Computed values

Task: estimate the r2SCAN result for NbV$_2$Au$_3$ [P4/mmm, No. 123].
Answer: resistivity at 300 K 24.1 μΩ cm

Q: What does r2SCAN give for Rb$_2$Cu$_2$HfS$_4$ [C222, No. 21]?
A: The mean electron mass is 0.56 electron masses.

Q: What does SevenNet-0+D3(BJ) (machine-learned potential) give for downeyite (selenium dioxide) ([110]–[001] shear strain: +2.25%)?
A: The lowest optical phonon at the zone centre (negative if imaginary) is 30.17 cm⁻¹.

Task: estimate the PBEsol result for K3P [P63/mmc].
Answer: shear modulus (Hill average) 6.96 GPa, Young's modulus (Hill average) 18.17 GPa, elastic constant C11 26.39 GPa, elastic constant C12 14.97 GPa and elastic constant C13 5.32 GPa

Task: estimate the MACE-MPA-0 (machine-learned potential) result for CdHg$_4$Se$_2$Te$_3$ [R3m, No. 160] (remark: without LO-TO splitting).
Answer: top optical phonon 156 cm⁻¹

Q: What does optPBE-vdW give for fergusonite lutetium tantalate [C2/c, No. 15]?
A: The volume is 12.2 Å³ per atom.
Experiment gives LuTaO4 (P2/c) a volume of 11.92 Å³/atom (diffraction).

Task: estimate the r2SCAN result for BaSnTe$_2$ [R$\bar{3}$m, No. 166].
Answer: energy of formation -1.12 eV per atom

Q: What does HSE06 give for Zr$_2$Mo$_3$Ir [R$\bar{3}$m, No. 166]?
A: The density of states within about 0.2 eV of the Fermi level is 0.617 states/eV per atom.